First-principles data

Ca₂La₄Sn₂CN (I4/mmm, no. 139) was studied in PET-MAD-S 1.6 (machine-learned potential), where its E_f equals -0.9 eV/atom.
HfSH₂ (R3m, no. 160) was studied in vdW-DF-cx, where its E_f equals -1.1 eV/atom.
MgCN₂ (I4̄2d, no. 122) was studied in PET-OMat-S (machine-learned potential), where its E_f equals -0.6 eV/atom. Measurements on MgCN2 (R-3m) find a formation enthalpy of -60.3 kcal/mol (298 K).
Within LDA, CaYTeSe (R3m, no. 160) is found to have an E_f of -1.8 eV/atom.
Within mBEEF, HfTi₂VN₄ (P3m1, no. 156) is found to have an E_f of -1.5 eV/atom.
Within r²SCAN, A15 V₃Au is found to have an E_f of -0.1 eV/atom.
Within LDA, Ni₈Al₃C (P422, no. 89) (remark: doubtful: it includes the strain energy of another functional's geometry) is found to have an E_f of -0.1 eV/atom.
CrCo₅ (P4/mmm, no. 123) was studied in r2SCAN+rVV10 (remark: doubtful: it includes the strain energy of another functional's geometry), where its E_f equals 0.1 eV/atom.
Zr₅TaPd₂Zn₄ (I4/mmm, no. 139) was studied in PET-MAD-S 1.6 (machine-learned potential), where its E_f equals -0.3 eV/atom.
NbMoGe₄ (C2/m, no. 12) was studied in GAM, where its E_f equals -0.4 eV/atom.
ZrTa₂C₂ (Immm, no. 71) was studied in SG4, where its E_f equals -0.8 eV/atom.
Within r²SCAN, In₂AlBSb₄ (P4̄2m, no. 111) is found to have an E_f of 0.0 eV/atom.
Zr₂GaAl₃ (R3̄m, no. 166) was studied in GGA-PBEsol, where its E_f equals -0.6 eV/atom.
In₃Al₃N₂As₄ (P3m1, no. 156) was studied in r²SCAN, where its E_f equals -0.3 eV/atom.
NbSi (Cmcm, no. 63) was studied in rSCAN (remark: doubtful: it includes the strain energy of another functional's geometry), where its E_f equals -0.6 eV/atom.
Hf₃Zr₂S₆Se₄ (P3m1, no. 156) was studied in r2SCAN+rVV10 (remark: doubtful: it includes the strain energy of another functional's geometry), where its E_f equals -1.7 eV/atom.
Cd₂AlPN₄ (Pmn2₁, no. 31) was studied in r²SCAN, where its E_f equals -0.6 eV/atom.
ScPdF6 (P-1) was studied in HSE, where its E_f equals -2.7 eV/atom.
Within WC, BaSrSn2Te4 (P2/m) is found to have an E_f of -1.0 eV/atom.
SrAg2Se2 (P-3m1) was studied in N12, where its E_f equals -0.8 eV/atom.
AgInGa₄Te₄Se₄ (P4̄2m, no. 111) was studied in GGA-PBEsol, where its E_f equals -0.3 eV/atom.
GaB₂P₃ (P3m1, no. 156) was studied in LDA (remark: doubtful: it includes the strain energy of another functional's geometry), where its E_f equals -0.2 eV/atom.
Within PET-OMat-S (machine-learned potential), Mg₂BeZn₃Te₆ (P3m1, no. 156) is found to have an E_f of -0.6 eV/atom.
RuCoNiAl3 (P4mm) was studied in r²SCAN, where its E_f equals -0.7 eV/atom.
Ti₄NiGaC₂ (P6̄m2, no. 187) was studied in LDA, where its E_f equals -0.7 eV/atom.
LiCuS (P6̄m2, no. 187) was studied in PET-OMat-S (machine-learned potential), where its E_f equals -0.7 eV/atom.
Mn2Co (P-3m1) was studied in SevenNet-l3i5 (machine-learned potential) (remark: doubtful), where its E_f equals 0.0 eV/atom.
SrMgAl4 (P6/mmm) was studied in PET-MAD-S 1.6 (machine-learned potential), where its E_f equals -0.2 eV/atom.
Lu6TaO12 (R-3) was studied in GGA-PBEsol, where its E_f equals -3.4 eV/atom.
Within r²SCAN, Ni₃In (I4/mmm, no. 139) is found to have an E_f of 0.0 eV/atom. In experiments on Ni3In (P63/mmc), the formation enthalpy is -47.1 kJ/mol, or -0.122 eV per atom (at 298 K).
Within r²SCAN, Sr₃Al₂As₄ (C2/m, no. 12) (remark: doubtful: it includes the strain energy of another functional's geometry) is found to have an E_f of -1.1 eV/atom.
W2SeSO8 (Cm) was studied in GGA-PBEsol, where its E_f equals -1.4 eV/atom.